{"compound": "Zn2Al2O5", "space_group": "P63/mmc", "system": "at 8 GPa", "method": "rigid-ion Morse (force field)", "cell volume per atom [Å^3/atom]": 9.7}
{"compound": "MnRhNiSn intermetallic", "space_group": "F4̄3m", "system": "biaxial ε∥ = +1%, (111) plane", "method": "PET-OMat-S (machine-learned potential)", "cell volume per atom [Å^3/atom]": 15.0}
{"compound": "TiAl intermetallic", "space_group": "P6̄m2", "system": "biaxial ε∥ = +0.8%, (112̄0) plane", "method": "DFT (PBEsol)", "cell volume per atom [Å^3/atom]": 16.5}
{"compound": "Sc₂O₂Se", "space_group": "I4/mmm", "method": "DFT (PBEsol)", "cell volume per atom [Å^3/atom]": 14.4}
{"compound": "ordered Mg₀.₂₅Zn₀.₇₅O", "space_group": "Pm", "method": "rigid-ion Morse (force field)", "cell volume per atom [Å^3/atom]": 11.7}
{"compound": "barium sulfide (BaS)", "space_group": "P6₃/mmc", "system": "starting prototype: NiAs", "method": "DFT (PBEsol)", "cell volume per atom [Å^3/atom]": 32.0, "measured": "BaS (Fm-3m): volume = 32.58 Å³/atom (diffraction)"}
{"compound": "tin oxide (SnO₂)", "space_group": "P6₂22", "method": "DFT (PBEsol)", "cell volume per atom [Å^3/atom]": 22.5, "measured": "SnO2 (P42/mnm): volume = 11.92 Å³/atom (diffraction)"}
{"compound": "ordered CeAlGe₀.₅Si₀.₅", "space_group": "Imm2", "system": "uniaxially strained by -1% along [001]", "method": "DFT (PBE)", "cell volume per atom [Å^3/atom]": 21.9}